DFT results

With PBEsol, we obtain for TaVN2 in P321, No. 150 (remark: without LO-TO splitting) a highest optical phonon frequency at Γ of 776 1/cm. Calculations on Na2Li2SnO4 in C2/m, No. 12 with r2SCAN (remark: without LO-TO splitting) yield a highest optical phonon frequency at Γ of 606 1/cm. Calculations on La2S2Te in Immm with r2SCAN (remark: without LO-TO splitting) yield a highest optical phonon frequency at Γ of 263 1/cm. With PBEsol, we obtain for double perovskite Sr2AlNbO6 (+0.8% uniaxial strain parallel to [110]) (remark: without LO-TO splitting) a highest optical phonon frequency at Γ of 834 1/cm. With r2SCAN+D3(BJ), we obtain for Hf3S2Se3Te in P3m1, No. 156 (biaxially strained by -2.4% in the (0001) plane) (remark: without LO-TO splitting) a highest optical phonon frequency at Γ of 320 1/cm. Calculations on zircon-type LuVO4 in I41/amd (+2% uniaxial strain along [110]) with PBEsol (remark: without LO-TO splitting) yield a highest optical phonon frequency at Γ of 903 1/cm. Measurements on unstrained LuVO4 (I41/amd) find a highest zone-centre phonon of 901 cm⁻¹ (Raman). With r2SCAN, we obtain for VFeF6 in R-3 (remark: without LO-TO splitting) a highest optical phonon frequency at Γ of 551 1/cm. With r2SCAN, we obtain for Sr2CrNbO6 in C2/m (+3% uniaxial strain along [010]) (remark: not the ground state; without LO-TO splitting) a highest optical phonon frequency at Γ of 817 1/cm. Calculations on Ga2InAsSb2 in Imm2, No. 44 (+4.5% axial strain along [001] at fixed cross-section) with r2SCAN (remark: without LO-TO splitting) yield a highest optical phonon frequency at Γ of 220 1/cm. Calculations on VSiGe in P3212, No. 153 with PBEsol (remark: without LO-TO splitting) yield a highest optical phonon frequency at Γ of 365 1/cm. With r2SCAN, we obtain for Sr2YAgSe4 in P2/m, No. 10 (8 GPa) (remark: without LO-TO splitting) a highest optical phonon frequency at Γ of 222 1/cm. With PBEsol, we obtain for NaKSeS in P3m1, No. 156 (remark: without LO-TO splitting) a highest optical phonon frequency at Γ of 288 1/cm.